| Formula | Space group | Case | Method | Remark | Result | experiment |
|---|---|---|---|---|---|---|
| Ta₂W₄PdAu | Pmma | - | r2SCAN | - | E_f -0.12 eV atom⁻¹ | - |
| Ta₃Ag₂Au₂ | I4/mmm | (001) surface plane | r2SCAN | - | surface energy σ 1.06 J/m² | - |
| FeSi-type RhSi | - | (100) surface plane | r2SCAN | on (100), C next to Rh, H to Rh and Si | r²SCAN co-adsorption energy of adjacent CH₄ fragments 0.76 eV | - |
| Zr13Hg6N8 | P-3m1 | - | r2SCAN | - | ρ 9.45 g/cc; formation energy ΔEcp relative to the most competing phases 29 meV atom⁻¹; E_coh 5.51 eV atom⁻¹; D(EF) 0.34 per eV per atom | - |
| Ni2RuWRe2O11F | Amm2 | - | r2SCAN | the magnetic order is undecided | magnetic moment per atom 0.17 μB per atom | - |
| LiAgF₄ | Cmc2₁ | - | r2SCAN+rVV10 | - | E_f -1.89 eV atom⁻¹ | - |
| CsLaMgTe₃ | Cmcm | Li(Mg) | the study of a defect (r2SCAN, along one configuration coordinate) | - | room-temperature linewidth of the acceptor emission band 0.45 eV; Huang–Rhys parameter S of the defect center 50.9 | - |
| InPS₄ | I4̄ | - | HSE06 | - | calculated minimum vertical gap between the valence and conduction bands 3.60 eV; calculated fundamental gap including spin–orbit effects 3.46 eV | band gap 3.44 eV |
| Mg₇Zn₈AlOF₃₁ | Cmm2 | - | derived from HSE06, and from the study of self-trapping (r2SCAN+rVV10, with the carrier's self-interaction removed) | - | calculated band gap minus the self-trapped hole level depth 2.35 eV | - |
| MgSnP₂ | Pna2₁ | - | HSE06 | - | calculated band-gap energy 2.18 eV | - |
| Na₃VO₄ | Pnma | (100) surface plane | r2SCAN | - | surface energy σ 0.43 J/m² | - |
| Mg₁₂Hf₁₁CrB₄₇C | Cm | - | PBEsol | - | magnetic moment per atom 0.00 μB per atom | - |
| Sr(VO)₂(AsO₄)₂ | P2₁2₁2₁ | - | r2SCAN+U | the magnetic order is undecided | maximum local magnetic moment 0.76 Bohr magnetons; saturation magnetisation μ_0M_s 0.00 T; lowest energy among non-FM spin configurations, referenced to FM 0.0 meV per magnetic atom | - |
| Ti₂Os | P3̄m1 | - | r2SCAN | - | ρ 10.37 g/cc; formation energy ΔEcp relative to the most competing phases 63 meV atom⁻¹; E_coh 6.34 eV atom⁻¹; D(EF) 0.87 per eV per atom | - |
| Hf₄N | P3̄m1 | - | r2SCAN | - | ρ 13.27 g/cc; formation energy ΔEcp relative to the most competing phases 63 meV atom⁻¹; E_coh 6.83 eV atom⁻¹; D(EF) 0.82 per eV per atom | - |
| Ag5Nb4O12 | C2/m | - | r2SCAN | - | V/N 14.8 Å^3/atom | - |
| ordered In₀.₈Al₀.₂As | I4̄m2 | (100) surface plane | r2SCAN | - | surface energy σ 0.62 J/m² | - |
| Bi3HfTiTa11O36 | P1 | - | r2SCANh | - | calculated band-gap energy 4.14 eV | - |
| ZrSn₂O₆ | Pnnm | - | HSE06 | - | V/N 12.3 Å^3/atom | - |
| SrMgB2O5 | C2/c | (221) surface | r2SCAN | - | surface energy σ 0.85 J/m² | - |
| Hg₃Bi₂Sb₂ | R3m | - | r2SCAN+D4 | - | bulk modulus K 29 GPa | - |
| NaLi₄CuAs₂ | R3m | - | r2SCAN | - | ρ 3.75 g/cc; formation energy ΔEcp relative to the most competing phases 75 meV atom⁻¹ | - |
| Cs₁₀Ge₄Te₃ | P4̄2m | start: r²SCAN | G0W0 from r2SCAN | - | minimum direct G0W0 band gap (r2SCAN starting point) 2.20 eV; offset of the smallest direct gap above the band gap in G0W0 starting from r2SCAN 0.04 eV | - |
| Zn₂AsCl | Pbam | - | r2SCAN+rVV10 | - | magnetic moment per atom 0.00 μB per atom | - |
| ScHfFe4 | P63mc | (10-10) surface | r2SCAN | - | surface energy σ 2.20 J/m² | - |
| BaHfBi | I4/mmm | - | r2SCAN+rVV10 | the magnetic order is undecided | maximum local magnetic moment 0.28 Bohr magnetons; saturation magnetisation μ_0M_s 0.00 T; abs(P(EF)) 0.00 % | - |
| wurtzite BAs | P63mc | Be on B's site | the study of a defect (r2SCAN, against HSE06's band edges) | - | defect formation energy for a midgap Fermi level, minimized over the allowed atomic chemical potentials 0.12 eV | - |
| HfTi₃Sn₈O₁₆ | C222 | - | r2SCAN | - | V/N 15.8 Å^3/atom | - |
| Ni4ZnGa3 | Im-3m | (110) surface, slab: large | r2SCAN | - | r²SCAN ΔE_ads(H) -0.47 eV; *CH₃ adsorption energy ΔE from r2SCAN 0.83 eV; difference in adsorption energy (H minus CH₃) at the r2SCAN level -1.30 eV | - |
| NiHf(BO₃)₂ | C2/c | Vac(O)⁰, O-rich | r2SCAN+U | - | E_f 6.23 eV | - |
| TiNiSi-type NbOsSi | - | - | r2SCAN | - | V/N 14.9 Å^3/atom | - |
| ordered Mg₀.₉₃₇₅Zn₀.₀₆₂₅O | Im3̄m | - | r2SCAN+rVV10 | - | E_f -2.94 eV atom⁻¹ | - |